[r2SCAN] hexagonal ThNiSn (P6_3mc): volumetric mass density = 9.69 g/cc, E_hull (compound itself excluded from the hull) = 35 meV per atom, atomization energy per atom = 5.32 eV per atom
[r2SCAN] NiCr4Te4 (P-43m): volumetric mass density = 6.52 g/cc, E_hull (compound itself excluded from the hull) = 103 meV per atom, atomization energy per atom = 3.32 eV per atom, N(EF) = 0.45 per eV per atom
[r2SCAN] tetragonal Cu2BeGeS4 (I-4): volumetric mass density = 4.08 g/cc, E_hull (compound itself excluded from the hull) = -1 meV per atom, atomization energy per atom = 4.03 eV per atom
[r2SCAN+U] tetragonal LaCrO4 (I4_1/amd): volumetric mass density = 4.71 g/cc, E_hull (compound itself excluded from the hull) = 2 meV per atom
[r2SCAN] trigonal LaAlN2 (P3_121): volumetric mass density = 5.50 g/cc, E_hull (compound itself excluded from the hull) = 0 meV per atom, atomization energy per atom = 5.87 eV per atom
[r2SCAN+rVV10] AgAuAs2Te2 (P21): volumetric mass density = 7.78 g/cc, E_hull (compound itself excluded from the hull) = 104 meV per atom, atomization energy per atom = 2.97 eV per atom
[r2SCAN+rVV10] trigonal HgSe4 (P3_121): volumetric mass density = 6.49 g/cc, E_hull (compound itself excluded from the hull) = 25 meV per atom, atomization energy per atom = 2.39 eV per atom
[r2SCAN] 4H-GaP (P6_3mc): volumetric mass density = 4.13 g/cc, E_hull (compound itself excluded from the hull) = -454 meV per atom, atomization energy per atom = 3.63 eV per atom; vs expt.: GaP (F-43m): cohesive energy 3.61 eV per atom (with the zero-point energy taken out); GaP (zincblende, F-43m): density 4.14 g/cm³ (300 K)